Calculated properties

## MnPS3 (manganese phosphorus trisulfide) (C2/m)
DFT (r2SCAN) results
m_spin(Mn): 4.36 μB
experiment: ordered moment 4.43 μB (monoclinic layered, antiferromagnetic, for Mn, neutron powder diffraction)

## Cu2Sb-type dimanganese antimonide
rev-vdW-DF2 results
m_spin(Mn): 3.18 μB
experiment: ordered moment 2.1 μB (for Mn, site I, neutron diffraction)

## Mn5O12Si3 garnet
LAK results
m_spin(Mn): 4.42 μB

## cubic potassium manganese fluoride
revPBE results
m_spin(Mn): 4.20 μB
experiment: ordered moment 5.1 μB (perovskite, for Mn, neutron diffraction)

## CdI2-type manganese(II) iodide
revPBE results
remark: it relaxed far from the starting structure
m_spin(Mn): 4.48 μB
experiment: ordered moment 4.6 μB (trigonal, for Mn, 1.3 K)

## rhodochrosite (manganese carbonate)
DFT (PBEsol) results
m_spin(Mn): 4.12 μB
experiment: ordered moment 5 μB (calcite, for Mn)

## Cu2MnAl Heusler alloy (Fm-3m)
r2SCAN+D4 results
m_spin(Mn): 3.70 μB
experiment: ordered moment 4 μB (Heusler, for Mn)

## CaMn2O4 (Pbcm)
optB86b-vdW results
m_spin(Mn): 3.02 μB
experiment: ordered moment 3.6 μB (orthorhombic, for Mn, 4.2 K)